| crystal | symmetry | case | functional | remark | highest zone-center phonon frequency [cm⁻¹] | measured |
|---|---|---|---|---|---|---|
| cubic SiTi | Fm-3m | biaxially strained by -0.5% in the (001) plane | GGA-PBE | without LO-TO splitting | 403 | - |
| HfSc3N4 | Pm-3m | - | PET-OMAD-S (machine-learned potential) | without LO-TO splitting | 544 | - |
| orthorhombic La2PdCuSi4 | Amm2 | - | PET-OMat-S (machine-learned potential) | without LO-TO splitting | 375 | - |
| tetragonal SiGe | I-4m2 | uniaxial strain ε = +3% along [110] | WC | without LO-TO splitting | 463 | Si0.5Ge0.5 (diamond-type random alloy, Fd-3m): highest zone-centre phonon 490 cm⁻¹ (film, 300 K, Raman scattering) |
| LaYO3 | P-3m1 | - | r²SCAN | without LO-TO splitting | 551 | - |
| CaLa2S4 | I-42d | - | r²SCAN | without LO-TO splitting | 291 | - |
| orthorhombic BaSrTiZrO6 | Pmmm | - | GGA-PBEsol | without LO-TO splitting | 783 | - |
| trigonal GeSi3 | P3m1 | biaxially strained by -1% in the (10-10) plane | LDA | without LO-TO splitting | 509 | Si0.75Ge0.25 (diamond-type random alloy, Fd-3m): highest zone-centre phonon 502 cm⁻¹ (film, 300 K, Raman scattering) |
| tetragonal PbSi4 | I-4m2 | - | MACE-MPA-0 (machine-learned potential) | without LO-TO splitting | 398 | - |
| NbV | Cmmm | +1.5% shear strain between [100] and [001] | GGA-PBE | without LO-TO splitting | 226 | - |
| rhombohedral MgZnO2 | R-3m | - | rigid-ion Morse (force field) | without LO-TO splitting | 706 | - |
| trigonal PbGeCO | P3m1 | - | SevenNet-0 (machine-learned potential) | without LO-TO splitting | 627 | - |
| V4ZnC3 | P63/mmc | - | MACE-MPA-0 (machine-learned potential) | without LO-TO splitting | 630 | - |
| cubic perovskite LaAlO3 | - | biaxially strained by -1% in the (111) plane | PET-OMat-S (machine-learned potential) | without LO-TO splitting | 672 | - |
| LaYAl2O6 | R32 | +3.6% uniaxial strain along [11-20], other dimensions held | GGA-PBEsol | without LO-TO splitting | 714 | - |
| trigonal BAlPSb | P3m1 | - | LDA | without LO-TO splitting | 670 | - |
| In2CoF4 | I4/mmm | - | PET-OMat-S (machine-learned potential) | without LO-TO splitting | 381 | - |
| hexagonal MoSSe | P-6m2 | - | GFN1-xTB (tight binding) | doubtful: it relaxed to a cell whose proportions differ from the given one's by over 8%; without LO-TO splitting | 390 | MoSSe (Janus 2H-type monolayer, P3m1): highest zone-centre phonon 441 cm⁻¹ (monolayer, 298 K, Raman) |
| orthorhombic HfGeO4 | Cmmm | - | MACE-MPA-0 (machine-learned potential) | without LO-TO splitting | 763 | - |
| Co3Cu3Al2 | R-3m | - | SevenNet-l3i5 (machine-learned potential) | without LO-TO splitting | 326 | - |
| rhombohedral CoPdNi2 | R3m | - | MACE-MPA-0 (machine-learned potential) | without LO-TO splitting | 261 | - |
| tetragonal VFePt3Ni3 | P-4m2 | - | PET-OMat-S (machine-learned potential) | without LO-TO splitting | 240 | - |
| trigonal LiZnSn2 | P-3m1 | - | GGA-PBEsol | without LO-TO splitting | 363 | - |
| cubic InBSCl4 | F-43m | - | PET-MAD-S 1.6 (machine-learned potential) | without LO-TO splitting | 676 | - |